First-principles data

When YCu2Zn (space group Pnma) is calculated with MACE-MPA-0 (machine-learned potential), the volume is 17.2 Å³/atom.
We ran r2SCAN on orthorhombic MgZn3S2Se2 (space group Pmm2, #25) and found that its volume is 21.9 Å³/atom.
When CuNi5Sb2 (space group I4/mmm) is calculated with r2SCAN, the volume is 12.8 Å³/atom.
When monoclinic Sc4Ni4Ga3Si (space group P2/m, #10) is calculated with r2SCAN, the volume is 14.8 Å³/atom.
We ran r2SCAN on tetragonal LaRhGa (space group P4/nmm, #129) and found that its volume is 22.5 Å³/atom.
When scheelite-type yttrium orthovanadate is calculated with r²SCANh, the volume is 11.7 Å³/atom. In experiments on YVO4 (I41/amd), the volume is 13.28 Å³/atom (diffraction).
We ran PBEsol on full-Heusler TaRu2Al and found that its volume is 14.3 Å³/atom.
We ran PBEsol on orthorhombic Fr2NiH3F (space group Fmm2, #42) and found that its volume is 22.9 Å³/atom.
We ran HSE06 on monoclinic Sr2ZnNAs (space group P2_1/m, #11) and found that its volume is 22.8 Å³/atom.
We ran PBEsol on monoclinic CuNiO2 (space group C2/m, #12) and found that its volume is 9.3 Å³/atom.
When rhombohedral VTlF2 (space group R-3m, #166) is calculated with PBEsol, the volume is 19.2 Å³/atom.
We ran PBEsol on BaIrAs2 (space group Cmcm) and found that its volume is 22.2 Å³/atom.
We ran PBEsol on tetragonal Sr4IrAu (space group P4/mmm, #123) and found that its volume is 32.7 Å³/atom.
When tetragonal Pd2Cu9Au3 (space group I4/mmm, #139) is calculated with EAM (force field), the volume is 14.5 Å³/atom.
We ran PBEsol on cubic LiFe3C (space group Pm-3m, #221) and found that its volume is 10.4 Å³/atom.
When tetragonal ZrZnGa2 (space group P4/mmm, #123) is calculated with r2SCAN, the volume is 16.5 Å³/atom.